First-principles data

ZnSi₂ (space group P6₃/mmc, no. 194) by hybrid DFT (HSE06) -> calculated VBM–CBM gap 0.00 eV
MgGe₄S₂ (space group R3̄m, no. 166), wavelength: 850, thickness: 1500, diameter: 30, bias: 3, gap: HSE06, bands: hse06, shift: 0.22 by HSE06, with r²SCAN's spin-orbit correction and a shift set by hand (remark: with an input set by hand) -> calculated photodiode E_g 1.35 eV
SrCu₁₀O₆ (space group Pnna, no. 52), temperature: 300 by r²SCAN+U -> lattice thermal conductivity along the most conductive direction at 300 K (BTE, r2SCAN+U) 1.46 W/mK, average lattice thermal conductivity of the isotopically pure crystal at 300 K (BTE, r2SCAN+U) 1.20 W/mK, relative weight of four-phonon processes in the scattering of heat-conducting phonons at 300 K (r2SCAN+U Boltzmann transport) 16.3 %, Λ_50 (r2SCAN+U phonon BTE, 300 K) 11.6 nm, lattice thermal conductivity along the a axis at 300 K from the Boltzmann transport equation with r2SCAN+U 0.96 W/mK, r2SCAN+U phonon thermal conductivity in the b direction at 300 K from the Boltzmann transport equation 1.46 W/mK
MgBe₂O₃ (space group Cmc2₁, no. 36), temperature: 300 by Boltzmann equation in r²SCAN -> r²SCAN-calculated mean κ_ph at 300 K 33.1 W/mK, κ_lat along the lowest-conductivity axis (T = 300 K, BTE, r²SCAN) 27.32 W/mK, κ_L anisotropy (max/min) at 300 K from the r²SCAN phonon BTE 1.44, average phonon broadening relative to mode frequency at 300 K from the BTE with the r2SCAN functional 0.80 %, r2SCAN BTE coherent share of κ_lat at 300 K 1.38 %
LiMg₄Cd₂Ga (space group I4/mcm, no. 140) by DFT (r2SCAN) -> volumetric mass density 4.08 g/cm^3, cohesion energy 1.81 eV atom⁻¹, N(E_F) 0.337 per eV per atom
Aurivillius-phase SrBi₂Ta₂O₉ (space group Cmc2₁, no. 36) by hybrid DFT (HSE06) -> mean atomic volume 14.0 Å3/atom; vs experimental value: volume 13.63 Å³/atom (diffraction)
KBaCeSbO6 (space group F-43m) by DFT (r2SCAN) -> B_0 143 GPa
Ba₂GeTe (space group Cmcm, no. 63) by r²SCAN+rVV10 -> elastic shear modulus 18 GPa, E 46 GPa